Computed values

K3AsO3S (R3c) | r2SCAN | K-site V_zz -2.79 ×10²¹ V/m² | η_Q(K) 0.68 | magnitude of C_Q(K) 4.07 MHz | highest ν_NQR(K) 2.19 MHz | As-site V_zz 5.17 ×10²¹ V/m² | η_Q(As) 0.00
SbCl3 (Pnma) | r2SCAN+rVV10 | Pugh ratio (K/G) 1.51 | speed of sound (longitudinal) 2.48 km s⁻¹ | sound velocity v_T (shear mode) 1.47 km s⁻¹ | Debye sound velocity v_D 1.63 km s⁻¹ | Debye characteristic temperature 159 K | minimum lattice thermal conductivity κ_min 0.32 W/mK
Bi4Te3Se3 (R3m) | r2SCAN shifted to the HSE06 gap + spin-orbit coupling | computed absorption onset energy minus bandgap 0.01 eV | direct optical absorption onset E_onset at 10 μm⁻¹ 0.98 eV | direct-transition absorption coefficient α(589 nm) 72 per μm | photovoltaic efficiency limit of a 0.5 μm film from direct optical transitions 5.0 %
TiSi2O6 (Pbca) | r2SCAN | 3d-projected electron count per Ti site in the occupied bands 2.0 | occupied Ti 3d band center relative to the valence band maximum -2.93 eV | 3p-projected electron count per Si site in the occupied bands 0.9 | occupied Si 3p band center relative to the valence band maximum -4.14 eV | 2p-projected electron count per O site in the occupied bands 5.1 | occupied O 2p band center relative to the valence band maximum -2.39 eV
Ni-Au-Zn compound NiAu4Zn3 (P4/mmm) | r2SCAN | formation energy per atom -0.14 eV atom⁻¹
thorium chromium boride (ThCr2B6) (Immm) | r2SCAN | nearest-neighbour spacing d(B–B) 1.76 Å | nearest-neighbour Cr–B distance 2.13 Å | nearest-neighbour Th–B distance 2.82 Å
Sr4BiAsO (I4mm) | HSE06 | computed direct gap E_g^dir 1.72 eV | computed fundamental gap including spin–orbit effects 1.22 eV | computed E_g^dir (with SOC) 1.26 eV
Ca2CoRh2Ir2B4 (Fmmm) | r2SCAN | V/N 13.1 Å³ per atom
magnesium palladium iridium oxide (MgPdIr2O6) (Cmmm) | r2SCAN | ε′(633 nm) 5.7 | imaginary part of the dielectric function at 633 nm 3.0
yttrium cobalt silicide (YCo9Si4) (I4/mcm) | r2SCAN | magnetisation μ_0M 0.69 T | degree of spin polarisation at the Fermi energy 58 %; vs observed: net moment 0.114 μB/atom (roughly, at 2 K, from an Arrott plot of magnetisation, on a polycrystal)
C3H8NNaO6S (P21/c) | r2SCAN+rVV10 | formation energy per atom -0.93 eV atom⁻¹
V2Ni6Pt (C2/m) | r2SCAN | imaginary part of the interband dielectric function at 0.5 eV 70 | imaginary part of the interband dielectric function at 0.75 eV 58 | imaginary part of the interband dielectric function at 1 eV 51 | imaginary part of the interband dielectric function at 1.25 eV 52 | imaginary part of the interband dielectric function at 1.5 eV 57 | imaginary part of the interband dielectric function at 2 eV 51
Mn3Ni20P6 (Fm-3m) | r2SCAN | formation energy per atom -0.43 eV atom⁻¹
strontium scandium protactinium oxide (Sr2ScPaO6) (P21/c) | r2SCAN | energy separation ΔE to the next valence band 0.00 eV
AuSbTe (C2/c) | r2SCAN+rVV10 | mean Au Bader volume 24.6 Å³ | mean Sb Bader volume 26.1 Å³ | mean Te Bader volume 30.9 Å³
niobium nickel silicide (NbNi14Si) (P4/mmm) | r2SCAN | D(E_F) 1.10 per eV per atom